Calculated properties

formula, symmetry, case, theory, volume [Å^3/atom], observed
zinc-blende InP, -, -, GGA-PBEsol, 25.4, volume = 25.27 Å³/atom (diffraction)
Sc2InN3, Immm, -, DFT-LDA, 11.4, -
hcp Mg, P63/mmc, -, vdW-DF-C09, 22.5, volume = 23.24 Å³/atom (diffraction)
orthorhombic SiS2, Ibam, "ε_[100] = +1.2%, uniaxial", PBE+D3(BJ), 23.7, unstrained SiS2 (Ibam): volume = 24.96 Å³/atom (diffraction)
BNO4, I-4, -, DFT-LDA, 7.7, -
Heusler LiNi2Sn, -, -, r2SCAN meta-GGA, 13.1, volume = 13.25 Å³/atom (diffraction)
In2AlP2As, I-4m2, -, GFN1-xTB (tight binding), 24.8, -
B2 MgAg, Pm-3m, -, LAK, 19.1, volume = 18.16 Å³/atom (diffraction)
CaAgTeF, P4/nmm, -, PET-OMAD-S (machine-learned potential), 20.1, -
fcc Cu, -, -0.8% isotropic strain within the (001) plane, r2SCAN meta-GGA, 11.4, unstrained Cu (Fm-3m): volume = 11.81 Å³/atom (diffraction)
rock-salt ZrN, Fm-3m, under 4 GPa, optB88-vdW, 12.0, ZrN (Fm-3m) at ambient pressure: volume = 11.99 Å³/atom (diffraction)
rock-salt CaSe, -, under 3 GPa, optB88-vdW, 24.7, -